At the HISS level, rubidium dibromoiodate (P63/mmc) shows an atomic volume of 54.4 Å³ per atom.
At the HSE06 level, ZrCoZn (Cmcm) (+1.6% uniaxial strain along [001]) shows an atomic volume of 15.3 Å³ per atom.
At the PET-MAD-S 1.6 (machine-learned potential) level, KFr2H3 (I4/mmm) shows an atomic volume of 30.5 Å³ per atom.
At the vdW-DF3-opt2 level, AgKTe (P-6m2) shows an atomic volume of 31.8 Å³ per atom.
According to MACE-MPA-0 (machine-learned potential), CuCr2MnN (P4/mmm) has an atomic volume of 10.9 Å³ per atom.
Experiment gives unstrained HgO (Imm2) a volume of 16.13 Å³/atom (diffraction). According to rVV10, mercury monoxide (P3221) ((11-20) in-plane biaxial strain of +1.5%) has an atomic volume of 17.4 Å³ per atom.
According to LDA, Al2Mg2S2Se3 (P-3m1) has an atomic volume of 21.5 Å³ per atom.
At the r²SCAN level, chalcopyrite CuBS2 shows an atomic volume of 14.1 Å³ per atom.
At the WC level, Ta3Mo5 (Fmmm) shows an atomic volume of 16.2 Å³ per atom.
In the lab, GeS2 (I-42d) shows a volume of 22.88 Å³/atom (diffraction). According to GGA-PBEsol, GeS2 (Ibam) has an atomic volume of 27.5 Å³ per atom.
According to GGA-PBEsol, RbCs2AsF6 (Fm-3m) (+1.6% [110] uniaxial strain) has an atomic volume of 20.8 Å³ per atom.
According to PET-MAD-S 1.6+D3(BJ) (machine-learned potential), Sb4S3SeTe2 (R3m) has an atomic volume of 27.3 Å³ per atom.